V substituting for Si in hexagonal diamond Si (space group P63/mmc) (1 in 36) was studied in DFT-r2SCAN (remark: doubtful: the moment doesn't fit the electron count, so bands are partly filled on this k-mesh), where its calculated largest energy gap near the Fermi level equals 0.577 eV and its calculated HOMO-LUMO gap equals 0.000 eV. In the lab, undoped Si (4-layer polytype, P63/mmc) shows a band gap of 1.2 eV (optical transmission). The (11-20) face of Al6Cu3Ir (space group P3m1, #156) (d_slab = 4.1 Å) was studied in DFT (LDA), where its DOS near EF (about ±0.2 eV) equals 0.483 states/eV per atom. Within optPBE-vdW, the (010) face of AlCuAg (space group P21/m, #11) (d_slab = 6.6 Å) (remark: doubtful) is found to have an E_vac − EF of 4.64 eV. Within optPBE-vdW, nickel-site palladium (Pd_Ni) in NiMg3O4 (space group Pm-3m, #221) (1-in-8 replacement) is found to have a M_tot per cell of 0.000 Bohr magnetons and a largest on-site spin moment of 1.274 Bohr magnetons. Within DFT-HSE06, PbCdAg12Mg10 (space group C2/m, #12) is found to have a DOS near EF (about ±0.4 eV) of 0.254 states/eV per atom. Within PET-OMat-S (machine-learned potential), Zn2Pd11NiMo2 (space group I4/mmm, #139) is found to have a polycrystalline transverse sound velocity of 2.544 km s⁻¹ and a Debye temperature derived from elastic moduli of 345.4 K. Br substituting for O (next to 2 Al and 1 V) in AlVO4 (space group Pnc2) (1 in 16) was studied in DFT-PBEsol, where its M_tot per cell equals 1 Bohr magnetons. Aluminum-site germanium (Ge_Al) in AlTa (space group I41/amd, #141) (1-in-18 replacement) was studied in DFT-r2SCAN, where its energy of substitution equals 0.26 eV. The (100) face of GaPtCoTi (space group I-4m2, #119) (d_slab = 5.8 Å) was studied in DFT-r2SCAN, where its E_surf equals 2.33 J/m^2. Within DFT-PBEsol, Sn3NiFe2 (space group Cmmm, #65) is found to have a mean atomic volume of 16.9 Å³/atom. Cadmium-site manganese (Mn_Cd) (site 1 of 2) in CdBeMg2S4 (space group R3m, #160) (1-in-6 replacement) was studied in r2SCAN+rVV10 (remark: doubtful: it includes the strain energy of another functional's geometry), where its energy of substitution equals -0.80 eV. Within DFT-PBEsol, the (11-20) surface of Ca3STe2 (space group P-3m1) (4.3 Å film) is found to have an E_surf of 0.58 J/m^2. The (110) face of BiNiLa (space group F-43m, #216) (d_slab = 9.4 Å) was studied in r2SCAN+rVV10, where its E_surf equals 1.12 J/m^2. Within r2SCAN+D3(BJ), antimony-site tin (Sn_Sb) (next to 3 Ga and 1 In) in Ga5InSb6 (space group P2, #3) (1-in-12 replacement) (remark: doubtful) is found to have an energy of substitution of 0.69 eV. Within HISS, Pd4Ca2Ge3Si (space group P-4m2, #115) is found to have a DOS near EF (about ±0.4 eV) of 0.337 states/eV per atom. Nitrogen-site phosphorus (P_N) in BiCsN (space group C2/m, #12) (1-in-8 replacement) was studied in DFT-r2SCAN, where its energy of substitution equals 0.46 eV.